DFT results

H2 Li1 Na1 [R3̄m]
functional: DFT (PBE)
ρ_calc: 1.20 g/cm3
formation energy ΔE_cp relative to the most competing phases: 47 meV/atom
energy of cohesion: 2.07 eV atom⁻¹

Ge1 O3 Ti1 [R3̄]
functional: rev-vdW-DF2
ρ_calc: 3.93 g/cm3
formation energy ΔE_cp relative to the most competing phases: 42 meV/atom

Si: the Si(001) surface with 2 N and 2 H added, structure 8ad2dd
functional: our DFT code (PBEsol)
E − E_initial: -1.90 eV

CuGaSe₂:Na ([Na] = 10^18 cm⁻³, growth temperature 575 °C, anion share 1, Cu share 1)
functional: HSE (33% exact exchange)
acceptor transition level relative to the VBM: 0.0408 eV

Os2 P2 Tl1 [I4/mmm]
functional: r2SCAN+rVV10
ρ_calc: 10.58 g/cm3
formation energy ΔE_cp relative to the most competing phases: 285 meV/atom
energy of cohesion: 5.41 eV atom⁻¹
electronic density of states at the Fermi level N(E_F): 0.50 per eV per atom

Fe1 N2 W1 [P6₃/mmc]
functional: DFT (r2SCAN)
formation enthalpy: -0.33 eV atom⁻¹

HfSeS [P2/m], (100) surface
functional: r2SCAN+rVV10
surface energy σ: 0.36 J m⁻²

Cu2 Ge2 La1 [I4/mmm], (1 0 3) slab
functional: r2SCAN+rVV10
WF: 3.95 eV

Rh3 Te6 Ti1 [C2/m]
functional: r2SCAN+rVV10
formation enthalpy: -0.55 eV atom⁻¹

Br6 In2 Zr1 [I4/m], (1 0 1) slab
functional: the study of adsorption in HSE06 (starting from r2SCAN+rVV10's structures)
H adsorption energy (HSE06): 1.48 eV

Er1 I1 Lu1 Ni2 [P6₃mc]
functional: DFT (r2SCAN)
area-weighted mean surface energy from the Wulff construction: 0.70 J m⁻²
relative area of the most exposed facet family in the Wulff construction: 53 %
equilibrium crystal shape (ECS) flatness: 2.64
elongation ratio of the Wulff shape: 1
sphericity of the Wulff shape: 0.80
energy of formation for a particle 5 nanometres in size: -0.560 eV atom⁻¹

ThCr2Si2-type LaCo₂Si₂ [I4/mmm]
functional: DFT (PBE)
formation enthalpy: -0.72 eV atom⁻¹

RaAuAs [P-6m2], (11-22) surface
functional: r2SCAN+rVV10
WF: 3.07 eV

LaCu2 [P6/mmm]
functional: DFT (PBE)
ρ_calc: 7.02 g/cm3
formation energy ΔE_cp relative to the most competing phases: -51 meV/atom
energy of cohesion: 3.98 eV atom⁻¹
electronic density of states at the Fermi level N(E_F): 0.63 per eV per atom

WS₂ grown at 1000 °C (anion share 0.85) with Nb at a doping level of 10^20.4 cm⁻³
functional: our DFT code (r2SCAN)
remark: an upper limit
log₁₀(compensating charge density/cm⁻³): 12

Rb2Na3AlO4 [C2]
functional: DFT (r2SCAN)
mean atomic volume: 16.0 Å³/atom

Cl3 Sr1 Tl1 [Pnma]
functional: r2SCAN+rVV10
magnetic moment: 0.00 μB per atom

Zr3Mo2Ga4 [P63/mcm], (10-11) surface
functional: DFT (r2SCAN)
surface energy σ: 2.02 J m⁻²

Ac2 Br1 F5 [P3̄]
functional: DFT (r2SCAN)
formation enthalpy: -4.22 eV atom⁻¹

compound RhGa (B₂) with gallium richness equal to 0.6
functional: VASP (PBEsol)
area fraction of the dominant facets: 88.7 %
averaged work function: 4.94 eV
mean surface stress ⟨f⟩: 4.36 N/m

Heusler LuPd2In [Fm-3m], (110) surface
functional: DFT (r2SCAN)
surface energy σ: 1.19 J m⁻²

GaP, doped with 10^18.5 cm⁻³ Zn, grown at 1000 °C with anion share 0.6 and 10^−2 bar of hydrogen, annealed at 500 °C
functional: our DFT code (r2SCAN)
log10 of the hole concentration in cm⁻³: 18.37
solid solubility as log10(atoms/cm³): 20.40
supersaturation Δμ: -0.985 eV

CuAlSiSe4 [I-4]
functional: HSE06+D3
calculated bandgap energy: 3.08 eV

Na8(O2)(PO4)2 [P-1]
functional: DFT (PBEsol)
mean atomic volume: 13.5 Å³/atom

Ba1 Na4 O3 [R3̄m]
functional: DFT (r2SCAN)
calculated E_g^dir: 3.14 eV

H5 Se1 Y3 [P4/nmm]
functional: r2SCAN+rVV10
mean atomic volume: 13.4 Å³/atom

NaErMgCl6 [C2]
functional: r2SCAN+rVV10
mean atomic volume: 24.7 Å³/atom

Cd1 F5 Y1 [C2/c]
functional: hybrid DFT (HSE06)
calculated bandgap energy: 6.30 eV

zinc-doped GaSb with a dopant concentration of 10^16.1 cm⁻³, annealed at 400 °C after growth at 700 °C, an anion share of 0.2 and a hydrogen partial pressure of 10^−1 bar
functional: VASP (PBEsol)
remark: in holes, at the solubility limit
common logarithm of the doping limit per cubic centimetre: 20.61

Ac2 I2 Pb1 [R3̄m]
functional: vdW-DF3-opt2
calculated bandgap energy: 0.32 eV

As1 Ni1 P1 [P2₁3]
functional: DFT (r2SCAN)
calculated bandgap energy: 0.00 eV

AlBO₃ (aluminum orthoborate) [C2/c]
functional: DFT (r2SCAN)
mean atomic volume: 7.5 Å³/atom
experimental value: AlBO3 (R-3c): volume 7.91 Å³/atom (diffraction)